{"formula": "Co4Al3Si", "sg": "P4/mmm", "xc": "PBEsol+SOC", "near-Fermi-level density of states (DOS, window half-width ≈ 0.2 eV) [states/eV per atom]": 0.518, "max. atomic spin moment m_s [μ_B]": 0.444, "maximum on-site orbital magnetic moment (absolute value) [μ_B]": 0.013}
{"formula": "Ag2Al", "sg": "I4/mmm", "xc": "optB88-vdW", "calculated band gap E_g [eV]": 0.00}
{"formula": "Ti4AgAl5", "sg": "P4/mmm", "case": "at the lattice parameters of Ni4AgAl5", "xc": "r²SCAN", "near-Fermi-level density of states (DOS, window half-width ≈ 0.2 eV) [states/eV per atom]": 0.524}
{"formula": "B2 CoZr", "xc": "r²SCAN", "remark": "not the ground state", "crystal density [g/cm³]": 7.542, "mean NN distance [angstrom]": 2.779, "a-axis lattice constant [angstrom]": 3.209, "mean Zr-site bond distance (CN = 8) [angstrom]": 2.779, "measured": "density 7.7 g/cm³, a = 3.196 Å (X-ray diffraction)"}
{"formula": "PbSi4C", "sg": "Imm2", "case": "-3.6% [010] uniaxial strain, lateral dimensions fixed", "xc": "HISS", "calculated band gap E_g [eV]": 0.00}
{"formula": "CaLaPtCu", "sg": "P3m1", "xc": "HSE06", "formation energy from the elements [eV per atom]": -0.64}
{"formula": "PtPdCo3Ni", "sg": "R3m", "xc": "r²SCAN", "crystal density [g/cm³]": 12.02, "mean NN distance [angstrom]": 2.484, "a-axis lattice constant [angstrom]": 4.726, "cell length c [angstrom]": 11.50, "average distance between Ni and its 6 nearest neighbours [angstrom]": 2.353, "average distance between Co and its 6 nearest neighbours [angstrom]": 2.360}
{"formula": "ScTaC2", "sg": "R-3m", "xc": "PET-OMat-S (machine-learned potential)", "volume [A^3/atom]": 11.8}
{"formula": "MnAu2Ga", "sg": "Fm-3m", "case": "-1.2% uniaxial strain along [110]", "xc": "SCAN+rVV10", "near-Fermi-level density of states (DOS, window half-width ≈ 0.2 eV) [states/eV per atom]": 0.355, "average band velocity magnitude at E_F [10⁵ m/s]": 9.542, "spin polarization near E_F [%]": -20.33, "max. atomic spin moment m_s [μ_B]": 4.118}
{"formula": "Hg2GeSiAs4", "sg": "I-4", "xc": "optB88-vdW", "remark": "without LO-TO splitting", "top zone-centre optical mode [cm⁻¹]": 346}
{"formula": "Sc2GeTe", "sg": "R3m", "xc": "HSEsol", "near-Fermi-level density of states (DOS, window half-width ≈ 0.2 eV) [states/eV per atom]": 0.123}
{"formula": "Ga4AlN4As", "sg": "I-4m2", "xc": "PBEsol", "elastic stiffness coefficient c33 [GPa]": 190.8, "elastic stiffness coefficient c44 [GPa]": 87.12, "Hill-averaged Poisson ratio": 0.300, "theoretical Vickers hardness (H_v, empirical model) [GPa]": 10.42, "longitudinal sound velocity v_l (polycrystalline) [km s⁻¹]": 6.577, "transverse sound velocity v_t of the polycrystalline aggregate [km s⁻¹]": 3.517}